In experiments on Fe4O5 (Cmcm), the volume is 9.94 Å³/atom (diffraction). Calculations on Fe₄O₅ (space group Cmcm) with r²SCAN+U yield a volume per atom of 10 Å3/atom.

Calculations on Sc₃ZrN₄ (space group Cmmm) with DFT-r2SCAN yield a volume per atom of 12 Å3/atom.